When ordered PbSe0.2Te0.8 (C2/m, No. 12) is calculated with DFT (PBE) (remark: without LO-TO splitting), the ω_max(Γ) is 109 cm^-1. We ran EAM (force field) on Fe2CoPd (P4/mmm) (remark: without LO-TO splitting) and found that its ω_max(Γ) is 283 cm^-1. We ran PET-MAD-S 1.6 (machine-learned potential) on Cs2 F1 I1 (P4/mbm, No. 127) (remark: without LO-TO splitting) and found that its ω_max(Γ) is 189 cm^-1. In the lab, In3 P2 Sb1 (alloy, F-43m) shows a highest zone-centre phonon of 295 cm⁻¹ (film, room-temperature Raman scattering). We ran PET-MAD-S 1.6 (machine-learned potential) on In3 P2 Sb1 (P3m1, No. 156) (remark: without LO-TO splitting) and found that its ω_max(Γ) is 320 cm^-1. When C1 Fe2 Si1 Th1 (Cmcm, No. 63) is calculated with MACE-MPA-0 (machine-learned potential) (remark: without LO-TO splitting), the ω_max(Γ) is 687 cm^-1. We ran PET-OMAD-S (machine-learned potential) on ordered In0.6Ga0.4P (I-4m2, No. 119) (remark: without LO-TO splitting) and found that its ω_max(Γ) is 349 cm^-1. We ran DFT (PBEsol) on Al2 Ni1 Pt1 (I4/mmm, No. 139) (remark: without LO-TO splitting) and found that its ω_max(Γ) is 352 cm^-1. When Al1 Nb1 O4 (Pbcn, No. 60) is calculated with MACE-MPA-0 (machine-learned potential) (remark: without LO-TO splitting), the ω_max(Γ) is 780 cm^-1.